Compound	Symmetry	System	observed	Method	Remark	Result
Cu13Ge2	P-1	-	-	PBEsol	-	calculated density 9.10 g cm⁻³; energy above the lowest-energy combination of other phases 14 meV atom⁻¹; density of states at the Fermi level 0.28 per eV per atom
Cu2ZnGeSeS3	Cm	-	-	r2SCAN	-	volume per atom 19.3 Å³ per atom
Bi1 Pd1	P6_3/mmc	pH: 7	-	a Pourbaix diagram (r2SCAN, with tabulated energies of ions and oxides)	-	ΔG_pbx (pH 7, 1.23 V) 1.56 eV per atom; fraction of non-O, non-H atoms dissolved or released as gas at pH 7 and 1.23 V 0.00 %; volume ratio of oxygen-containing solid products to the parent phase at pH 7 and 1.23 V 1.5
Fe6 Ge5	C2/m	-	-	r2SCAN	-	calculated density 8.00 g cm⁻³; energy above the lowest-energy combination of other phases 103 meV atom⁻¹; E_coh 4.26 eV per atom; density of states at the Fermi level 0.42 per eV per atom
Cr1 Nb1 S1 Se4	P2_1/m	-	-	r2SCAN+rVV10	-	monolayer ionization potential 5.00 eV; vacuum level difference across the freestanding monolayer 0.00 eV; calculated E_g(monolayer) − E_g(bulk) 0.00 eV; areal magnetization of an isolated monolayer 16.1 μB per nm²; exfoliation energy 26.0 meV Å⁻²
PmPd2Au4	I4/mmm	-	-	r2SCAN	-	shear modulus 36 GPa; Young's modulus (Y) 100 GPa
Al1 N2 Zr4(023) surface	Cmcm	-	-	r2SCAN	-	surface energy 1.89 J m⁻²
Na3LaO3	Pm-3m	-	-	HSE06	-	calculated band gap 2.32 eV
Co1 Pd1 Sb2	P-3m1	compare: mixture	-	BEEF-vdW against the same mixture relaxed again	-	BEEF-vdW decomposition energy ΔE_d (compound minus competing-phase mixture) 17 meV atom⁻¹
Cd1 I2(101) surface	I-42d	-	-	r2SCAN+rVV10	may be polar	surface energy 0.38 J m⁻²
C1 Sc1(111) surface	Pnma	-	-	PBEsol	-	surface energy 1.84 J m⁻²
Ni5 Zr3	Cmcm	-	-	r2SCAN	-	compression modulus 163 GPa
Ba4 O12 Ru3 Ti1	R-3m	-	-	r2SCAN	-	maximum atomic magnetic moment μ_max 1.08 Bohr magnetons; magnetic polarization J 0.00 T; ferromagnetic stabilization energy relative to the lowest competing magnetic order -26 meV per magnetic atom
CdZn3Te4	P-43m	-	-	evGW0	-	calculated band gap 2.40 eV
Ba8 Ge1 O48 Sr8 Ti15	Imm2	-	-	r2SCANh	-	heat of formation -3.38 eV per atom
Ge1 Mg2 P4 Sn1	I-4	-	-	HSE06	-	volume per atom 23.5 Å³ per atom
Fe2 Ni3	P4/mmm	-	Fe0.4Ni0.6 (alloy, Fm-3m): saturation moment per atom 1.5 μB (magnetisation)	r2SCAN	-	net magnetic moment μ 1.58 μB per atom
Li1 Pb1 Pd6	P6_3/mmc	-	-	r2SCAN	-	heat of formation -0.24 eV per atom
Cu1 Ga3 Hf2	R-3m	-	-	r2SCAN	-	heat of formation -0.45 eV per atom
Cu7In9S16	I-4	no spin	-	r2SCANh	-	calculated band gap 0.13 eV
α-Ba2P2O7(011) surface	-	-	-	r2SCAN+rVV10	-	surface energy 0.66 J m⁻²
Hf2 N1 Ti1	P6_3/mmc	-	-	r2SCAN+rVV10	-	calculated density 10.85 g cm⁻³; E_coh 6.79 eV per atom; density of states at the Fermi level 0.772 per eV per atom
Ni2 Si3	P6_3/mmc	O(i) defect	-	r2SCAN	-	relaxation volume Ω_rel of an interstitial oxygen atom 10.4 Å^3; change in total magnetization of the cell upon insertion of one O atom 0.00 Bohr magnetons
monoclinic Co4Al13	C2/m	S(i) defect	-	r2SCAN	-	interstitial sulfur binding energy -1.25 eV; relaxation volume Ω_rel of an interstitial sulfur atom 15.1 Å^3; change in total magnetization of the cell upon insertion of one S atom 0.00 Bohr magnetons